DFT results

Crystal & Symmetry & System & Theory & Remark & Result & experiment \\
\hline
high quartz (SiO$_2$) & - & +0.5% strain applied along the [0001] axis & BKS (force field) & - & atomic volume 13.8 Å³/atom & unstrained SiO2 (P6222): volume 13.23 Å³/atom (diffraction) \\
TiCrAlC & P63mc & - & PBE & - & D(E) averaged from about 0.2 eV below to about 0.2 eV above E$_F$ 0.582 states/eV per atom & - \\
ZrSiO$_4$ & P2/c & at 3 GPa & PBE0@PBE & - & calculated energy band gap 6.19 eV & ZrSiO4 (I41/amd) at ambient pressure: band gap 7.1 eV (estimate from synchrotron-excited luminescence spectra) \\
Si$_3$GeN$_4$SeO & P1 & P1 site ordering, fraction of unlike pairs = 42% & RPBE & doubtful: it includes the strain energy of another functional's geometry & energy relative to the P1 ordering with 46% unlike pairs 29.91 meV per atom & - \\
LiNbO3-type SnZnO$_3$ & - & -1% strain applied along the [11$\bar{2}$0] axis & PBE0@PBE & - & calculated energy band gap 3.81 eV & unstrained SnZnO3 (R3c): band gap 3.4 eV \\
half-Heusler ZnLiP & - & +0.5% strain applied along the [001] axis & PBEsol & doubtful & mean ε$_{trans}$ -0.114 % & - \\
TaCrO$_4$ & Pmn2$_1$ & ferromagnetic & r2SCANh & - & largest local spin magnetic moment μ$_{spin}$ 2.364 Bohr magnetons & - \\
PtIrCoRuSi$_8$ & Pmm2 & +2.4% (001) biaxial strain & PBEsol & - & atomic volume 14.8 Å³/atom & - \\
zincblende BP & - & - & PBEsol & - & calculated energy band gap 1.11 eV & band gap 2.0 eV (zinc blende) \\
AlInAsSb & Pm & - & SevenNet-0 (machine-learned potential) & - & heat of formation -0.24 eV/atom & - \\
GeSb$_2$Se$_4$ & I$\bar{4}$m2 & - & PBEsol & - & lattice parameter a 5.649 Å; c 11.14 Å; calculated density 5.903 g/cm³; nearest-neighbor distance averaged over all atoms 2.790 Å & - \\
SnSi5C6 & P3m1 & at 1.5 GPa & PBEsol & - & volume change -0.729 % & - \\
HfSSe & P2/m & -0.5% strain applied along the [001] axis & PBE+D3(BJ) & - & calculated energy band gap 0.37 eV & - \\
NaCsF$_2$ & P4/mmm & - & PBE+D3 & - & calculated energy band gap 3.99 eV & - \\
alpha-MnS & Fm-3m & - & SevenNet-l3i5 (machine-learned potential) & not the ground state; without LO-TO splitting & ω$_{max}$(Γ) 181 cm^-1 & highest zone-centre phonon 185 cm⁻¹ (rock salt, infrared reflectance) \\
MoWSe$_4$ & - & 2D slab & HSE06@PBE & - & calculated energy band gap 2.09 eV & - \\
Ga$_3$Er & Pm$\bar{3}$m & at 10 GPa & PBEsol & - & D(E) averaged from about 0.2 eV below to about 0.2 eV above E$_F$ 2.212 states/eV per atom; mean carrier speed at the Fermi energy 1.242 10⁵ m/s; spin polarisation in the vicinity of the Fermi level -88.03 %; largest local spin magnetic moment μ$_{spin}$ 2.511 Bohr magnetons & - \\
GaInN$_2$ & P$\bar{4}$m2 & +1% (001) biaxial strain & PET-OMAD-S (machine-learned potential) & - & atomic volume 13.5 Å³/atom & - \\
Hg$_2$SSe & P3m1 & -0.75% (0001) biaxial strain & PBE & - & strain energy per atom 0.999 meV per atom; mean biaxial stress (tension positive) -0.600 GPa & - \\
WAsI & P-6m2 & - & LDA (VWN) & - & calculated energy band gap 0.00 eV & - \\
Co$_4$SiGe$_3$ & R3 & - & PBEsol & - & G$_H$ 95.57 GPa; E$_{VRH}$ 246.7 GPa; elastic tensor component C$_{11}$ 330.2 GPa; elastic tensor component C$_{12}$ 136.2 GPa; elastic tensor component C$_{13}$ 123.9 GPa; elastic tensor component C$_{33}$ 341.0 GPa & - \\
InCe$_3$ & Pm$\bar{3}$m & +0.75% (110) biaxial strain & PET-OMat-S (machine-learned potential) & - & strain energy per atom 0.982 meV per atom; mean biaxial stress (tension positive) 0.722 GPa & - \\
IrCr$_2$C$_2$ & Immm & - & PBE & - & largest local spin magnetic moment μ$_{spin}$ 0.740 Bohr magnetons & - \\
WZrO$_5$ & Amm2 & - & LDA & doubtful & heat of formation -2.93 eV/atom & - \\
Mo2Te3S & - & sheet, +1.2% biaxial strain in its plane & HSE06@PBE & - & calculated minimum vertical band gap 1.415 eV & - \\
2H-GaCuO$_2$ & P6$_3$/mmc & - & r2SCAN+D3(BJ) & - & calculated energy band gap 1.18 eV & GaCuO2 (delafossite): optical gap 3.6 eV (direct absorption edge) \\
MgCoSnO4 & Pnma & - & r²SCAN & - & calculated k-mesh bandgap (can be wider than the actual bandgap, values under 0.1 eV given as 0) 0.54 eV & - \\
EuTa2O6 & P4/mmm & - & PBE & - & calculated energy band gap 0.00 eV & - \\
IrPtSi & F$\bar{4}$3m & - & PBE & - & heat of formation -0.63 eV/atom & - \\
InBP2 & R3m & at 3 GPa & PBEsol & - & atomic volume 17.2 Å³/atom & - \\
SnInAg$_2$ & P$\bar{6}$m2 & -0.75% strain applied along the [0001] axis & PBE & doubtful & mean carrier speed at the Fermi energy 9.347 10⁵ m/s & - \\
InNi$_2$Sr$_2$ & C2/c & - & PBE & - & heat of formation -0.18 eV/atom & - \\